First-principles data

We ran r²SCAN on LuYVMnC$_3$ (Cm, #8) and found that its volumetric mass density is 7.09 g/cm3, its energy above the convex hull of competing phases is 35 meV atom⁻¹, its cohesive energy E$_c$ is 6.06 eV/atom and its electronic DOS g(E$_F$) is 0.23 per eV per atom. We ran r²SCAN on ScNi$_2$Al (Fm-3m, #225) and found that its magnetic moment per atom is 0.0 μB/atom. When MgNi$_3$CoO$_6$ (C2, #5) is calculated with r2SCAN+U, the volume per atom is 10 Å3/atom. When NiTi$_7$N$_8$ (P2$_1$/m, #11) is calculated with r²SCAN (remark: the magnetic order is undecided), the maximum local moment m$_{max}$ is 0.77 μ_B, the magnetization is 0.06 T, the magnitude of the spin polarisation P at the Fermi energy is 9 % and the magnetic energy difference ΔE = E$_{other}$ − E$_{FM}$ (lowest-energy other order) is 0.0 meV per magnetic atom. Experiment gives Bi2O3 (P-421c) an optical gap of 2.27 eV (from a Tauc plot for an indirect gap, at an unstated temperature, by diffuse reflectance, on a powder). When tetragonal beta-bismuth trioxide is calculated with HSE06, the calculated VBM–CBM gap is 2.7 eV. When Pd$_2$In$_3$ (P-3m1, #164) is calculated with r²SCAN, the volume per atom is 20 Å3/atom. We ran r²SCAN on Nb$_4$Fe$_3$CoSb$_4$ (P-43m, #215) and found that its volume per atom is 17 Å3/atom. When La$_2$Yb$_2$Te$_5$ (Cmcm, #63) is calculated with r²SCAN, the magnetic moment per atom is 0.0 μB/atom. When LiLu$_2$TaO$_6$ (Pmn2$_1$, #31) is calculated with r²SCAN, the volume per atom is 13 Å3/atom. We ran r²SCAN on Pt$_{16}$Si$_{15}$As (Pm, #6) and found that its center of gravity of the occupied Pt d-projected DOS is -5.05 eV. When Ti2TaC3 (Pnma) is calculated with PBEsol+DMFT at 600 K with a fixed double counting, paramagnetic, the gap in the paramagnetic DMFT spectral function is 0.0 eV, the DMFT mass enhancement 1/Z is 1.06, the γ$_{DMFT}$ per f.u. is 3.7 mJ/(mol K²), the DMFT local moment μ$_{loc}$ (instantaneous) is 1.5 μ_B and the DMFT local moment m$_{loc}$ on long timescales is 0.00 μ_B. As measured, Bi (R-3m) has a density of 9.8 g/cm³ (A7, 293 K) and a cohesive energy of 2.16 eV per atom. We ran r2SCAN+rVV10 on rhombohedral bismuth (R-3m, #166) and found that its volumetric mass density is 9.77 g/cm3, its energy above the convex hull of competing phases is 0 meV atom⁻¹, its cohesive energy E$_c$ is 2.55 eV/atom and its electronic DOS g(E$_F$) is 0.07 per eV per atom. When CsK$_2$Si$_2$NH$_4$F$_{20}$ (P2$_1$, #4) is calculated with r²SCAN, the magnetic moment per atom is 0.0 μB/atom. When Ta$_3$B (P-3m1, #164) is calculated with r²SCAN, the volumetric mass density is 14.76 g/cm3, the energy above the convex hull of competing phases is 265 meV atom⁻¹, the cohesive energy E$_c$ is 7.72 eV/atom and the electronic DOS g(E$_F$) is 0.76 per eV per atom. When CuFeHf$_2$O$_6$ (Pc, #7) is calculated with r2SCAN+U, the maximum local moment m$_{max}$ is 3.84 μ_B, the magnetization is 0.00 T, the magnitude of the spin polarisation P at the Fermi energy is 0.00 % and the magnetic energy difference ΔE = E$_{other}$ − E$_{FM}$ (lowest-energy other order) is -107 meV per magnetic atom. When Mn2CoGe2 (P-6m2) is calculated with r²SCAN, the formation energy from the elements is -0.2 eV/atom. When CuZn$_9$O$_{10}$ (P1, #1) is calculated with r2SCAN+U+rVV10, the maximum local moment m$_{max}$ is 0.69 μ_B and the magnetic energy difference ΔE = E$_{other}$ − E$_{FM}$ (lowest-energy other order) is -7 meV per magnetic atom. When Cu$_4$ZrO$_4$ (P-1, #2) is calculated with r²SCAN, the volumetric mass density is 6.84 g/cm3, the cohesive energy E$_c$ is 5.10 eV/atom and the electronic DOS g(E$_F$) is 0.148 per eV per atom. We ran r2SCAN+rVV10 on Mg$_3$O$_2$(SeO$_3$) (P-1, #2) and found that its formation energy from the elements is -2.2 eV/atom. We ran r2SCAN+U on AgCuRhTiO$_4$ (P2/m, #10) and found that its formation energy from the elements is -1.5 eV/atom. When Sc$_2$Fe$_3$Co (P4$_3$32, #212) is calculated with r²SCAN, the modulus of rigidity (G) is 73 GPa and the E is 183 GPa. When Mn$_5$SiB$_2$ (I4/mcm, #140) is calculated with r²SCAN, the modulus of rigidity (G) is 135 GPa and the E is 318 GPa. We ran r2SCAN, from the elastic constants on U4Co4GaAl (P4/m) and found that its polycrystalline P-wave velocity V$_P$ is 3.53 km s⁻¹, its polycrystalline shear wave velocity v$_s$ is 1.63 km s⁻¹ and its elastic Debye temperature is 209 K. We ran r2SCAN+rVV10 on MoPt$_3$P$_5$ (P2$_1$/c, #14) and found that its formation energy from the elements is -0.6 eV/atom.